tetragonal Fe4Pt (I4/m, #87), parallel (FM) spin order | MGGAC | magnetization M: 2.36 μB/atom
tetragonal SrCrO2 (P4/mmm, #123) | optB88-vdW (remark: not the ground state) | calculated band-gap energy: 0.00 eV
monoclinic ZnAl2SnN4 (Pm, #6) | DFT-r2SCAN | heat of formation: -0.78 eV per atom
InPbSb (P63mc), -3% biaxial strain in the (0001) plane | DFT-r2SCAN | N(E) within ~0.2 eV of EF: 0.369 states/eV per atom | strain energy Es: 11.81 meV per atom | avg. in-plane stress (+ = tension): -2.100 GPa
rhombohedral ordered Ga0.2Al0.8P0.8As0.2 (R3m, #160), [0001]–[11-20] shear strain: +2.4% | DFT (LDA) | electron band mass: 0.33 mₑ
tetragonal IrPtNi4Al6 (I4mm, #107) | HSEsol | calculated band-gap energy: 0.00 eV
cubic PuCo2 (Fd-3m, #227) | mBEEF (remark: doubtful) | magnetization M: 1.02 μB/atom
tetragonal Zr2TiGe2 (P4/mbm, #127) | DFT-r2SCAN | cell volume per atom: 18.5 Å3/atom
orthorhombic copper zinc silicon selenide (Cu2ZnSiSe4) (Pmn2_1, #31), (010) plane strained biaxially by +2% | r2SCANh | calculated band-gap energy: 1.46 eV; vs measured: Cu2ZnSiSe4 (Pmn21): band gap 2.35 eV (roughly, a direct gap, at room temperature, by electrolyte electroreflectance, on a single crystal)
triclinic C6H16Al2Cl4N2 (P-1, #2), under 1.5 GPa pressure | r2SCAN+D3(BJ) | lattice constant a: 6.467 Å | lattice constant b: 7.029 Å | c lattice constant: 7.804 Å | theoretical density: 1.698 g cm⁻³ | average nearest-neighbor distance ⟨dNN⟩: 1.307 Å | minimum first-shell distance around Cl: 2.108 Å
Sc3SbIn2F14 (Imm2), at 5 GPa | DFT-r2SCAN | maximum first-shell F–neighbour separation r_max: 2.520 Å | ΔV/V0: -5.690 %
monoclinic Au8InSn2 (C2/m, #12) | DFT (LDA) | cell volume per atom: 18.2 Å3/atom